First-principles data

Task: estimate the DFT-PBEsol result for a (110)-oriented surface of orthorhombic IrMoO$_5$ (space group Amm2) (6.8 Å film).
Answer: ⟨d$_{NN}$⟩ 1.793 Å, height difference between the highest and lowest nuclei in the film 7.982 Å and shortest nearest-neighbor distance 1.687 Å

Q: What does DFT (r2SCAN) give for orthorhombic Ni$_4$Pt$_2$Si$_3$ (space group Amm2)?
A: The average DOS within approximately ±0.4 eV of the Fermi level is 0.236 states/eV per atom.

Q: What does DFT (LDA) give for a sheet of ZrSnS2Se2 (space group Pm) (3 layers) (remark: doubtful)?
A: The electron work function is 6.3 eV.

Task: estimate the DFT-PBEsol result for a (0001)-oriented surface of dhcp gold (16.8 Å film).
Answer: ⟨d$_{NN}$⟩ 2.866 Å, height difference between the highest and lowest nuclei in the film 14.34 Å and shortest nearest-neighbor distance 2.866 Å

Task: estimate the PET-OMAD-S (machine-learned potential) result for the (10-10) surface of wurtzite ZnS (space group P63mc) (6.6 Å film).
Answer: γ$_{surf}$ 0.4 J/m^2

Q: What does DFT-PBEsol give for a germanium dopant on a silicon site (9-fold site) in tetragonal BaMg$_4$Si$_3$ (space group P4/mmm) (16.7% Ge)?
A: The unit-cell parameter a is 4.581 Å, the unit-cell edge length c is 8.569 Å, the mean shortest interatomic distance from the doping site is 2.478 Å and the relative variation of the volume per atom is 0.552 %.

Q: What does MS2 give for a (11$\bar{2}$0)-oriented surface of AlB2-type vanadium diboride (4.5 Å film)?
A: The average DOS within approximately ±0.2 eV of the Fermi level is 0.458 states/eV per atom.

Q: What does DFT-PBE give for the (010) surface of monoclinic ZrO2 (space group P21/c) (10.5 Å film)?
A: The γ$_{surf}$ is 2.2 J/m^2.
When ZrO2 (monoclinic, P21/c) is measured, the mean surface energy is 2.9 J/m² (surface enthalpy, hydrated surface, averaged over facets, calorimetry on nanoparticles).

Task: estimate the HSE06@PBE result for a two-dimensional (2D) nanosheet of hexagonal In$_2$SeS (space group P6$_3$mc) (2 layers).
Answer: computed smallest direct gap 1.917 eV

Q: What does PET-OMat-S+D3(BJ) (machine-learned potential) give for a neutral gallium monovacancy (site 3 of 3) in rhombohedral InGa$_3$P$_4$ (space group R3m) (32-atom cell, from the pure elements)?
A: The ΔE$_f$ is 4.3 eV.

Q: What does DFT-PBE give for a two-dimensional (2D) nanosheet of MoNbS$_4$?
A: The electron work function is 6.0 eV.

Task: estimate the revTPSS result for La2Zn6Pb3Si (space group P-6m2).
Answer: average DOS within approximately ±0.4 eV of the Fermi level 0.488 states/eV per atom

Task: estimate the HSE06@PBE result for a neutral hafnium monovacancy in tetragonal hafnium zirconate (space group P$\bar{4}$m2) (24-atom cell).
Answer: computed largest E$_g$ near the Fermi energy 3.210 eV, computed highest occupied to lowest unoccupied eigenvalue gap 1.434 eV, total spin moment per cell 4 μB and largest on-site spin moment 0.409 μB

Task: estimate the rev-vdW-DF2 result for CdCl2-type nickel dichloride (under -2% of biaxial strain in the (0001) plane).
Answer: largest on-site spin moment 1.414 μB
Experiment gives unstrained NiCl2 (R-3m) an ordered moment of 2.11 μB (for Ni).

Task: estimate the DFT (r2SCAN) result for the (11-20) surface of TlYS2 (space group R-3m) (5.9 Å film).
Answer: E$_{vac}$ − E$_{VBM}$ 4.4 eV

Task: estimate the PET-OMat-S (machine-learned potential) result for a (110)-oriented surface of orthorhombic ZrGeSi (space group F222) (8.9 Å film).
Answer: γ$_{surf}$ 1.7 J/m^2

Q: What does DFT-PBEsol give for tetragonal HfZrN$_2$ (space group P4/mmm)?
A: The lowest zone-center optical phonon frequency (negative if imaginary) is 177.6 cm^-1.

Q: What does DFT-PBEsol give for a phosphorus dopant on an antimony site in orthorhombic Ga$_2$AlAs$_2$Sb (space group Pmn2$_1$) (1 in 4)?
A: The unit-cell parameter a is 4.082 Å, the lattice constant b is 12.24 Å, the unit-cell edge length c is 5.745 Å, the average distance from the impurity site to the 4 nearest atoms is 2.405 Å and the relative variation of the volume per atom is -2.910 %.

Q: What does PET-OMat-S (machine-learned potential) give for a (10$\bar{1}$0)-oriented surface of rhombohedral cobalt(III) fluoride (space group R$\bar{3}$c) (4.4 Å film) (remark: not the ground state)?
A: The γ$_{surf}$ is 0.2 J/m^2.

Q: What does HSEsol give for a (11$\bar{2}$0)-oriented surface of trigonal AlCu$_2$InO$_4$ (space group P$\bar{3}$m1) (7.8 Å film)?
A: The computed smallest direct gap is 1.491 eV.

Q: What does PW91 give for a (001)-oriented surface of cubic silicon(IV) sulfide (space group Pa$\bar{3}$) (11.4 Å film) (remark: doubtful: the cells may differ in a second way, such as a distortion that only some of them made, so their differences needn't come from the stated change)?
A: The conduction band minimum below the vacuum level is 3.6 eV.

Q: What does SCAN give for t-barium tin tetrafluoride (remark: doubtful)?
A: The directional harmonic mean hole mass ⟨1/m$_h$*⟩⁻¹ is 2.128 m_e.

Q: What does MS2 give for orthorhombic Ti$_5$NiBSi$_2$ (space group Amm2) (remark: doubtful: it includes the strain energy of another functional's geometry)?
A: The heat of formation is -0.6 eV/atom.

Task: estimate the DFT-PBE result for Sn substituting for Al in In2GaAlAs4 (space group Pmm2) (1 in 4).
Answer: unit-cell parameter a 4.235 Å, lattice constant b 4.255 Å, unit-cell edge length c 12.03 Å, average distance from the impurity site to the 4 nearest atoms 2.698 Å and relative variation of the volume per atom 2.395 %

Q: What does DFT-PBEsol give for a neutral phosphorus interstitial in trigonal In$_3$P$_2$As (space group P$\bar{3}$m1) (24-atom cell, from the pure elements) (remark: doubtful)?
A: The ΔE$_f$ is 1.1 eV.

Task: estimate the DFT-PBEsol result for a (111)-oriented surface of cubic Zr$_3$Al (space group Pm$\bar{3}$m) (5.1 Å film).
Answer: average DOS within approximately ±0.2 eV of the Fermi level 1.992 states/eV per atom

Task: estimate the WC result for a (11$\bar{2}$0)-oriented surface of rhombohedral CdZnS$_2$ (space group R3m) (6.0 Å film).
Answer: E$_{vac}$ − E$_{VBM}$ 5.8 eV

Q: What does PBE+D3 give for tetragonal AgCuAl$_2$ (space group P4mm) (remark: doubtful)?
A: The average electron speed at the Fermi level is 7.880 10⁵ m/s.

Q: What does MACE-MPA-0+D3(BJ) (machine-learned potential) give for orthorhombic tellurium(VI) oxide (space group Pnma)?
A: The cell volume per atom is 12 Å3/atom.
In experiments on TeO3 (R-3c), the volume is 11.35 Å³/atom (diffraction).

Task: estimate the DFT (LDA) result for a sulfur dopant on an arsenic site (site 1 of 3) in rhombohedral In$_2$Ga$_3$As$_3$Sb$_2$ (space group R3m) (11.1% S).
Answer: unit-cell parameter a 4.240 Å, unit-cell edge length c 51.71 Å, average distance from the impurity site to the 4 nearest atoms 2.557 Å and relative variation of the volume per atom 0.696 %

Q: What does revPBE give for monoclinic PtSSe (space group P2$_1$/m) (remark: doubtful: the average over energy may be far from the value at the Fermi level itself, and can even change the other way)?
A: The average DOS within approximately ±0.4 eV of the Fermi level is 0.192 states/eV per atom.

Task: estimate the DFT-PBE result for a neutral gallium interstitial in trigonal GaAlN$_2$ (space group P3m1) (32-atom cell, from the pure elements) (remark: doubtful: it includes the strain energy of another functional's geometry).
Answer: ΔE$_f$ 10.2 eV